DFT results

With r²SCAN+rVV10, we obtain for K2AgHgAsSe in P-3m1 a volume per atom of 27.7 Å³ per atom.

With r²SCAN+rVV10, we obtain for GeNbSbO5 in Cmcm a volume per atom of 12.9 Å³ per atom.

With r²SCAN+rVV10, we obtain for Hf2PNS in P2_1/m a volume per atom of 17.6 Å³ per atom.

With r2SCAN meta-GGA, we obtain for NaLaTaMoO6 in P2_1 a volume per atom of 12.7 Å³ per atom.

With r²SCAN+U, we obtain for Ti4O7 in P1 a volume per atom of 10.8 Å³ per atom. Experiment gives Ti4O7 (P-1) a volume of 10.56 Å³/atom (diffraction).

Calculations on AgGa2As in P3 with r²SCAN+rVV10 yield a volume per atom of 19.9 Å³ per atom.

With r²SCAN+U, we obtain for BaYCuFeO5 in I4/mmm a volume per atom of 12.8 Å³ per atom.

Calculations on CoRhSbAs3 in P2_1/c (no spin) with r²SCAN+rVV10 yield a volume per atom of 17.5 Å³ per atom.

With r2SCAN meta-GGA, we obtain for CsTiTe2 in P-3m1 a volume per atom of 34.2 Å³ per atom.

With r2SCAN meta-GGA, we obtain for La2MoO6 in P-3c1 a volume per atom of 12.4 Å³ per atom. When La2MoO6 (I-42m) is measured, the volume is 14.85 Å³/atom (diffraction).

Calculations on InAl2TiO6 in Pna2_1 with r²SCAN+U yield a volume per atom of 10.7 Å³ per atom.

With r²SCAN+rVV10, we obtain for Cr2Si in Pmmn a volume per atom of 11.8 Å³ per atom.

Calculations on Pt2Rh3O7 in P3 with r2SCAN meta-GGA yield a volume per atom of 11.2 Å³ per atom.

Calculations on BaTaO2N in Pmc21 with r²SCAN+rVV10 yield a volume per atom of 13.9 Å³ per atom.

Calculations on AgPdNbO4 in Pca21 with r2SCAN meta-GGA yield a volume per atom of 12.4 Å³ per atom.

Calculations on Zr2B2N in R-3m with r2SCAN meta-GGA yield a volume per atom of 11.0 Å³ per atom.

Calculations on Mn2HfSe4 in P2/m with r²SCAN+rVV10 yield a volume per atom of 21.8 Å³ per atom.

With r2SCAN meta-GGA, we obtain for MoCoPt2 in Pmma a volume per atom of 14.3 Å³ per atom.

Calculations on NbVO4F2 in P21 with r²SCAN+rVV10 yield a volume per atom of 13.0 Å³ per atom.

With rev-vdW-DF2, we obtain for LiSn2As2 in R-3m a volume per atom of 24.5 Å³ per atom.

With GGA-PBEsol, we obtain for ZrW2B6 in R-3m a volume per atom of 9.4 Å³ per atom.

With r²SCAN+rVV10, we obtain for Au3IrOF4 in P-1 a volume per atom of 14.0 Å³ per atom.

With r2SCAN meta-GGA, we obtain for Pd5Ag2Si3 in P1 a volume per atom of 14.9 Å³ per atom.

Calculations on TiW3Si2 in P4mm with r2SCAN meta-GGA yield a volume per atom of 14.7 Å³ per atom.

Calculations on Mg3MoN4 in Pmn2_1 with r2SCAN meta-GGA yield a volume per atom of 12.8 Å³ per atom.

With r2SCAN meta-GGA, we obtain for Li4Pt9H27 in P6/mmm a volume per atom of 10.1 Å³ per atom.

With r²SCAN+rVV10, we obtain for BeSn2N2 in P212121 a volume per atom of 15.4 Å³ per atom.

Calculations on PrZn3MnN4 in I4/m with r2SCAN meta-GGA yield a volume per atom of 12.3 Å³ per atom.

With r2SCAN meta-GGA, we obtain for VGaSi2 in Immm a volume per atom of 13.7 Å³ per atom.

Calculations on IrVO3 in R3c with r²SCAN+U yield a volume per atom of 10.5 Å³ per atom.

Calculations on Ba4MnFeNbSbO12 in P4_2mc with r2SCAN meta-GGA yield a volume per atom of 13.4 Å³ per atom.

Calculations on Mg5Ru8Sb3 in Pm-3m (no spin) with r²SCAN+rVV10 yield a volume per atom of 15.1 Å³ per atom.